{"compound": "La3TiO6", "space_group": "P-1", "method": "r²SCAN+U", "bulk modulus K [GPa]": 126}
{"compound": "TiTcO4", "space_group": "I41md", "method": "HSE06", "maximum local magnetic moment [Bohr magnetons]": 1.68, "magnetic polarization J [T]": 0.00, "energy gain of the FM state over the most stable alternative spin configuration [meV per magnetic atom]": -73}
{"compound": "BiCoGeO5", "space_group": "P21/c", "method": "r²SCAN+U+rVV10", "density [g cm⁻³]": 7.54}
{"compound": "SrCuZnF7", "space_group": "C2/c", "method": "r²SCAN", "enthalpy of formation [eV per atom]": -2.7}
{"compound": "SrRhN4", "space_group": "Fmmm", "method": "r²SCAN", "calculated band-gap energy [eV]": 0.0}
{"compound": "Sc2SnO5", "space_group": "P-1", "system": "spin polarization neglected", "method": "r²SCAN", "density [g cm⁻³]": 5.00, "cohesion energy [eV per atom]": 6.21}
{"compound": "TiRh4Al3", "space_group": "P4/mmm", "method": "the RPA on formation and cohesion (on r²SCAN's orbitals)", "remark": "from hcp Ti", "RPA energy of formation ΔEf [eV per atom]": -1.04}
{"compound": "Cu2MgSnS4", "space_group": "Pm", "method": "HSE06", "calculated band-gap energy [eV]": 0.2, "measured": "Cu2MgSnS4 (I-42m): band gap 1.6 eV"}
{"compound": "BeV2O6", "space_group": "P3212", "method": "HSE06", "enthalpy of formation [eV per atom]": -2.5}
{"compound": "YSe2F", "space_group": "Imma", "method": "r²SCAN+rVV10", "density [g cm⁻³]": 4.82, "formation energy with respect to competing phases [meV per atom]": 278, "cohesion energy [eV per atom]": 4.82}
{"compound": "Sn2Nb2O5", "space_group": "P21", "method": "r²SCAN+rVV10", "enthalpy of formation [eV per atom]": -2.2}
{"compound": "AgAl3O5", "space_group": "P-62m", "method": "r²SCAN", "total magnetic moment per atom [Bohr magnetons per atom]": 0.0}
{"compound": "HfMo2O6", "space_group": "P21", "method": "r²SCAN", "average volume per atom [Å³ per atom]": 12}
{"compound": "NiPd6Hg5", "space_group": "P4/nmm", "method": "r²SCAN+DMFT at 600 K with a fixed double counting", "share of the density of states projected onto magnetic ions at the poorer gap edge in dynamical mean-field theory (0 if there is no gap or a wide band sets it) [%]": 0.00}
{"compound": "(11-24)-oriented Ni2In-type SrF2 surface", "method": "r²SCAN", "surface energy [J/m^2]": 0.4, "measured": "SrF2 (fluorite, Fm-3m): surface energy 0.356 J/m² (controlled cleavage)"}
{"compound": "NbMn2C2", "space_group": "P-3", "method": "PBEsol", "calculated band-gap energy [eV]": 0.0}
{"compound": "Ni3GeS5", "space_group": "Pbca", "method": "r²SCAN+rVV10", "average volume per atom [Å³ per atom]": 16}
{"compound": "MnCuZnP2", "space_group": "P21/c", "method": "r²SCAN+rVV10", "density [g cm⁻³]": 6.06, "formation energy with respect to competing phases [meV per atom]": 86, "cohesion energy [eV per atom]": 3.55, "DOS at EF [per eV per atom]": 0.32}
{"compound": "La2Ni2Se5", "space_group": "P4/mmm", "method": "r²SCAN+rVV10", "calculated band-gap energy [eV]": 0.0}
{"compound": "Fe3Ni2Si3", "space_group": "P63/mcm", "method": "r²SCAN", "total magnetic moment per atom [Bohr magnetons per atom]": 0.0}
{"compound": "CrTi2N3", "space_group": "Immm", "method": "PBEsol", "maximum local magnetic moment [Bohr magnetons]": 1.76, "magnetic polarization J [T]": 0.39, "abs((N_↑ − N_↓)/(N_↑ + N_↓)) at EF [%]": 21, "energy gain of the FM state over the most stable alternative spin configuration [meV per magnetic atom]": 18}
{"compound": "(110)-oriented NbMn2 surface", "space_group": "Fd-3m", "method": "r²SCAN+rVV10", "work function [eV]": 4.1}
{"compound": "LiCoNi4Ga2", "space_group": "R-3m", "method": "PBEsol", "average volume per atom [Å³ per atom]": 11}
{"compound": "Bi", "space_group": "R-3c", "system": "spin polarization neglected", "method": "r²SCAN+rVV10", "average volume per atom [Å³ per atom]": 32, "measured": "Bi (R-3m): volume 34.99 Å³/atom (4 K, diffraction)"}
{"compound": "BaFeN2", "space_group": "Cmce", "method": "r²SCAN", "maximum local magnetic moment [Bohr magnetons]": 2.51, "magnetic polarization J [T]": 0.00, "energy gain of the FM state over the most stable alternative spin configuration [meV per magnetic atom]": -163}
{"compound": "NiSnSb2S6", "space_group": "Pnnm", "method": "r²SCAN+rVV10", "total magnetic moment per atom [Bohr magnetons per atom]": 0.0}
{"compound": "(101)-oriented ordered Cs0.25K0.5Li0.25Ge0.5Si0.5 surface", "space_group": "Pnma", "method": "r²SCAN", "remark": "perhaps lowered by a distortion", "surface energy [J/m^2]": 0.3}
{"compound": "Zr2CuSi", "space_group": "P21/m", "method": "r²SCAN", "average volume per atom [Å³ per atom]": 18}
{"compound": "SrMg2O3", "space_group": "P21/m", "method": "r²SCAN", "total magnetic moment per atom [Bohr magnetons per atom]": 0.0}
{"compound": "In2MoO3", "space_group": "P1", "method": "r²SCAN", "average volume per atom [Å³ per atom]": 15}
{"compound": "BaAlRhO4", "space_group": "Pmmn", "method": "r²SCAN", "density [g cm⁻³]": 5.87, "formation energy with respect to competing phases [meV per atom]": 70, "cohesion energy [eV per atom]": 5.59}
{"compound": "CrFe2P3", "space_group": "P21/c", "method": "r²SCAN", "average volume per atom [Å³ per atom]": 12}